- CuAuO$_{2}$ (R$\bar{3}$m), at 8 GPa: DFT-PBE (remark: doubtful) density of states within about 0.2 eV of the Fermi level 0.740 states/eV per atom
- TaNbIr2 (P4/mmm), +1.6% biaxial strain in the (001) plane: DFT-PBEsol lowest optical phonon at the zone centre (negative if imaginary) 87.73 cm⁻¹
- Ti$_{2}$ZrC$_{3}$ (P$\bar{3}$m1): DFT-PBE volume 11.1 Å³/atom
- ReMo<sub>3</sub>S<sub>4</sub>Se<sub>4</sub> (P3m1, No. 156), at p = 4 GPa: DFT-r2SCAN net magnetic moment 0.01 μB/atom
- Fe$_{2}$Co$_{3}$Ni$_{3}$ (Pmmm): DFT-PBEsol net magnetic moment 1.50 μB/atom
- MgSnO2 (Pm): MACE-MPA-0 (machine-learned potential) (remark: doubtful: it includes the strain energy of another functional's geometry) formation energy -1.93 eV/atom
- YGaAl$_{2}$N$_{4}$ (P$\bar{4}$2m): DFT-PBEsol hole mass (harmonic mean over directions) 1.596 m_e, shear modulus (Hill average) 58.73 GPa, Young's modulus (Hill average) 157.6 GPa, elastic constant C11 215.9 GPa, elastic constant C12 137.2 GPa
- Hf$_{2}$SnGeO$_{8}$ (Cmmm), +1.5% biaxial strain in the (010) plane, other dimensions held: PBE0@PBE calculated band gap 4.26 eV
- Na$_{2}$SeO (P31m): DFT-PBE density 2.902 g/cm³, mean distance to the nearest neighbour 2.113 Å, lattice constant a 7.509 Å, lattice constant c 4.955 Å, mean distance from the Se site to its first shell of neighbours 1.881 Å
- CsKPtCl3Br3 (R3m): PET-MAD-S 1.6 (machine-learned potential) volume 31.0 Å³/atom
- Au$_{2}$O$_{3}$ (Fdd2): MACE-MPA-0 (machine-learned potential) formation energy -0.18 eV/atom; vs lab value: formation enthalpy -0.02695 eV/atom (powder, differential scanning calorimetry of thermal decomposition)
- cubic PbHfO$_{3}$: PBE0@PBE calculated smallest direct gap 4.217 eV; vs lab value: PbHfO3 (perovskite, Pbam): band gap 3.4 eV (optical measurement)
- Hf$_{3}$N$_{2}$ (R3m), +1.5% biaxial strain in the (0001) plane: DFT-PBEsol density of states within about 0.2 eV of the Fermi level 0.625 states/eV per atom, energy relative to the unstrained cell 7.305 meV/atom, mean in-plane stress, positive in tension 5.463 GPa
- CdFeOTe (Cmmm): DFT-PBE (remark: doubtful: it includes the strain energy of another functional's geometry) formation energy 0.10 eV/atom
- RbIn$_{3}$C$_{5}$ (Amm2): DFT-PBE (remark: doubtful) density of states within about 0.2 eV of the Fermi level 0.354 states/eV per atom
- As$_{3}$Ga$_{3}$N$_{4}$Sb$_{2}$ (P3m1): r2SCAN+rVV10 volume 17.1 Å³/atom
- alpha-Ti (P63/mmc): DFT-PBEsol density 4.761 g/cm³, mean distance to the nearest neighbour 2.841 Å, lattice constant a 2.898 Å, lattice constant c 4.591 Å, mean distance from the Ti site to its 12 nearest neighbours 2.869 Å; vs lab value: density 4.51 g/cm³ (α, hexagonal close-packed, 298 K), a = 2.95, c = 4.69 Å (hcp, 293 K, derived from rounded cell volume and c/a)
- Cs$_{2}$TiCl$_{6}$ (Fm$\bar{3}$m), at 3 GPa: DFT-PBEsol mean electron effective mass 1.93 m_e
- SnGe$_{2}$S$_{3}$ (P4/mmm): DFT-r2SCAN density 4.661 g/cm³, mean distance to the nearest neighbour 2.690 Å, lattice constant a 3.921 Å, lattice constant c 16.69 Å, mean distance from the S site to its 6 nearest neighbours 2.776 Å
- TiSi$_{2}$O$_{6}$ (C2), +0.75% biaxial strain in the (001) plane: HSEsol calculated band gap 5.89 eV
- Hf$_{2}$Ni$_{2}$Al (P4/mbm), +0.8% biaxial strain in the (001) plane: DFT-PBE calculated band gap 0.00 eV
- LaB$_{6}$ (Pm$\bar{3}$m): DFT-PBEsol volume 10.1 Å³/atom; vs lab value: volume 10.26 Å³/atom (diffraction)
- Pb$_{2}$SSe (R$\bar{3}$m), at 1.5 GPa: PET-OMat-S (machine-learned potential) volume 27.7 Å³/atom
- Au$_{5}$Sn (R32), -0.75% biaxial strain in the (0001) plane: DFT-PBE density of states within about 0.2 eV of the Fermi level 0.255 states/eV per atom